Simulation summary

Task: estimate the r2SCAN result for a Br atom occupying a S lattice site in sphalerite (SZn) (on 1 of 16 sublattice sites).
Answer: unit-cell edge length a 5.448 Å, average bond length at the dopant site (4 nearest neighbors) 2.665 Å and volume change per atom 3.322 %

Q: What does r2SCAN give for a S atom occupying a Te lattice site (site 3 of 5) in BeCd2Mg2Te5 (Cm, No. 8) (on 1 of 15 sublattice sites)?
A: The unit-cell edge length a is 7.680 Å, the b lattice parameter is 4.435 Å, the unit-cell edge length c is 18.53 Å, the average bond length at the dopant site (4 nearest neighbors) is 2.505 Å and the volume change per atom is -2.600 %.

Q: What does PBEsol give for a Se atom occupying a N lattice site (site 4 of 6) in Al2InN3 (P3m1, No. 156) (on 1 of 18 sublattice sites)?
A: The unit-cell edge length a is 3.274 Å, the unit-cell edge length c is 16.15 Å, the average bond length at the dopant site (4 nearest neighbors) is 2.467 Å and the volume change per atom is 3.584 %.

Q: What does PBEsol give for In3N2As (Imm2)?
A: The unit-cell edge length a is 3.728 Å, the b lattice parameter is 11.35 Å, the unit-cell edge length c is 5.340 Å, the ρ is 6.578 g/cm3, the average nearest-neighbor distance ⟨dNN⟩ is 2.236 Å and the smallest interatomic separation is 2.167 Å.

Task: estimate the LDA result for Cr3Fe2 (C2/m, No. 12).
Answer: unit-cell edge length a 11.47 Å, b lattice parameter 3.911 Å, unit-cell edge length c 2.371 Å, ρ 8.418 g/cm3, average nearest-neighbor distance ⟨dNN⟩ 2.364 Å and β (conventional cell) 96.97 deg

Task: estimate the PBE result for ordered Sn0.5Si0.5O2 (I41/amd, No. 141).
Answer: unit-cell edge length a 6.569 Å and unit-cell edge length c 6.124 Å

Task: estimate the r2SCAN result for AlAsInP (P3m1, No. 156).
Answer: unit-cell edge length a 4.082 Å and unit-cell edge length c 20.19 Å

Task: estimate the PBEsol result for a Pb atom occupying an In lattice site in InPrPt4 (F-43m, No. 216) (on 1 of 4 sublattice sites).
Answer: unit-cell edge length a 7.588 Å, average bond length at the dopant site (16 nearest neighbors) 3.194 Å and volume change per atom 0.651 %

Q: What does LDA give for a Ge atom occupying a Si lattice site in alpha-cristobalite O2Si (P41212, No. 92) (on 1 of 8 sublattice sites)?
A: The unit-cell edge length a is 4.942 Å, the unit-cell edge length c is 6.864 Å, the average bond length at the dopant site (4 nearest neighbors) is 1.728 Å and the volume change per atom is -0.892 %.

Task: estimate the PBEsol result for a S atom occupying a P lattice site (next to 4 In) in GaIn2P3 (I-4m2, No. 119) (on 1 of 15 sublattice sites).
Answer: unit-cell edge length a 4.058 Å, unit-cell edge length c 17.30 Å, average bond length at the dopant site (4 nearest neighbors) 2.607 Å and volume change per atom 0.960 %

Q: What does PBEsol give for Ag2GaLi (Fm-3m, No. 225)?
A: The unit-cell edge length a is 6.252 Å, the ρ is 7.949 g/cm3, the average nearest-neighbor distance ⟨dNN⟩ is 2.707 Å and the smallest interatomic separation is 2.707 Å.

Task: estimate the PBEsol result for a N atom occupying an O lattice site (next to 1 Hf and 2 Sn) in HfO4Sn (Cmmm, No. 65) (on 1 of 16 sublattice sites).
Answer: unit-cell edge length a 6.809 Å, b lattice parameter 6.889 Å, unit-cell edge length c 3.199 Å, average bond length at the dopant site (3 nearest neighbors) 2.128 Å and volume change per atom 1.089 %

Q: What does PBEsol give for HfSiO4 (I41/amd)?
A: The unit-cell edge length a is 6.600 Å, the unit-cell edge length c is 5.981 Å, the ρ is 6.897 g/cm3, the average nearest-neighbor distance ⟨dNN⟩ is 1.719 Å and the average distance d_avg from Hf to the 8 nearest atoms is 2.186 Å.
In experiments on it, a = 6.572, c = 5.963 Å (zircon-type tetragonal, earlier structure determination) and the density is 7 g/cm³ (tetragonal, 298 K).

Task: estimate the PBE result for Al6PAs3Sb2 (Cm).
Answer: unit-cell edge length a 17.98 Å, b lattice parameter 4.144 Å and unit-cell edge length c 8.305 Å

Q: What does rev-vdW-DF2 give for a Sb atom occupying a Ge lattice site (site 1 of 4) in ordered GeS0.25Se0.75 (Pm, No. 6) (doped with 12.5% antimony)?
A: The unit-cell edge length a is 4.464 Å, the b lattice parameter is 3.815 Å, the unit-cell edge length c is 10.95 Å, the average bond length at the dopant site (3 nearest neighbors) is 2.813 Å and the volume change per atom is 1.553 %.

Task: estimate the rev-vdW-DF2 result for a Ta atom occupying a W lattice site in NbSe2Te2W (P-6m2, No. 187) (doped with 11.1% tantalum).
Answer: unit-cell edge length a 3.502 Å, unit-cell edge length c 13.29 Å, average bond length at the dopant site (6 nearest neighbors) 2.767 Å and volume change per atom 0.216 %

Task: estimate the PBE result for In5AlN6 (P3m1).
Answer: unit-cell edge length a 3.504 Å and unit-cell edge length c 17.13 Å

Task: estimate the PBEsol result for Cu substituting for Cd (site 3 of 3) in CdZnTe2 (P3m1) (1 in 9).
Answer: unit-cell edge length a 4.400 Å, unit-cell edge length c 21.75 Å, average bond length at the dopant site (4 nearest neighbors) 2.543 Å and volume change per atom -2.147 %

Q: What does PBEsol give for a Pb atom occupying a Mg lattice site in B6Mg2W (P6/mmm, No. 191) (on 1 of 8 sublattice sites)?
A: The unit-cell edge length a is 3.029 Å, the unit-cell edge length c is 10.75 Å, the average bond length at the dopant site (12 nearest neighbors) is 2.654 Å and the volume change per atom is 3.696 %.

Q: What does PBE give for a Sb atom occupying a Mg lattice site in As2Mg2Sr (P-3m1, No. 164) (ε_biaxial = -3%, strain plane (0001) in the ordered-cell basis, doping level 1/12)?
A: The unit-cell edge length a is 4.311 Å, the unit-cell edge length c is 7.732 Å, the average bond length at the dopant site (4 nearest neighbors) is 2.888 Å and the volume change per atom is 2.119 %.

Task: estimate the PBEsol result for a S atom occupying a N lattice site in NTi (I4/mmm, No. 139) (-0.75% biaxial strain in the (001) plane, 1/16 doping).
Answer: unit-cell edge length a 2.951 Å, unit-cell edge length c 4.291 Å, average bond length at the dopant site (6 nearest neighbors) 2.280 Å and volume change per atom 1.726 %

Task: estimate the PBE+D3(BJ) result for a Fe atom occupying a Mo lattice site in ordered W0.5Mo0.5Se2 (P-6m2, No. 187) (on 1 of 4 sublattice sites).
Answer: unit-cell edge length a 3.280 Å, unit-cell edge length c 12.70 Å, average bond length at the dopant site (6 nearest neighbors) 2.457 Å and volume change per atom -0.243 %

Task: estimate the PBEsol result for ordered In0.5Al0.5Sb (R3m, No. 160).
Answer: unit-cell edge length a 4.485 Å and unit-cell edge length c 21.96 Å

Task: estimate the PBEsol result for a Ga atom occupying an Al lattice site in AlSb (F-43m, No. 216) (on 1 of 27 sublattice sites).
Answer: unit-cell edge length a 6.167 Å, average bond length at the dopant site (4 nearest neighbors) 2.657 Å and volume change per atom -0.090 %

Task: estimate the PBE result for an As atom occupying a Si lattice site (next to 2 Ni, 3 Si and 4 Ti) in NiSi4Ti3 (Pm, No. 6) (doped with 25% arsenic).
Answer: unit-cell edge length a 5.090 Å, b lattice parameter 4.135 Å, unit-cell edge length c 5.799 Å, average bond length at the dopant site (9 nearest neighbors) 2.639 Å and volume change per atom 2.211 %

Q: What does r2SCAN give for CdGeTe4Tl2 (I-42m, No. 121)?
A: The unit-cell edge length a is 8.575 Å, the unit-cell edge length c is 7.163 Å, the ρ is 6.962 g/cm3, the average nearest-neighbor distance ⟨dNN⟩ is 2.887 Å and the smallest interatomic separation is 2.622 Å.
Experimentally, it has a = 8.383 Å.

Task: estimate the LDA result for PbCdTe2 (R-3m).
Answer: unit-cell edge length a 4.350 Å and unit-cell edge length c 21.31 Å

Q: What does PBE give for PdPBr (P212121)?
A: The unit-cell edge length a is 5.774 Å, the b lattice parameter is 6.728 Å, the unit-cell edge length c is 6.750 Å, the ρ is 5.505 g/cm3, the average nearest-neighbor distance ⟨dNN⟩ is 2.330 Å and the smallest interatomic separation is 2.320 Å.

Task: estimate the PBEsol result for an I atom occupying a Se lattice site (site 8 of 9) in ordered CdS0.1Se0.9 (P1, No. 1) (on 1 of 18 sublattice sites).
Answer: unit-cell edge length a 4.308 Å, b lattice parameter 7.466 Å, unit-cell edge length c 17.82 Å, average bond length at the dopant site (4 nearest neighbors) 2.972 Å and volume change per atom 2.219 %

Q: What does PBE give for Ni4TaTi (F-43m, No. 216)?
A: The unit-cell edge length a is 6.739 Å.

Task: estimate the PBEsol result for Se (C2, No. 5) (+2% biaxial strain in the (11-20) plane).
Answer: unit-cell edge length a 7.172 Å, b lattice parameter 3.944 Å and unit-cell edge length c 5.238 Å

Task: estimate the PBEsol result for MnTe2Zn (R3m, No. 160) (remark: not the ground state).
Answer: unit-cell edge length a 4.352 Å, unit-cell edge length c 21.35 Å, ρ 5.341 g/cm3, average nearest-neighbor distance ⟨dNN⟩ 2.651 Å and smallest interatomic separation 2.634 Å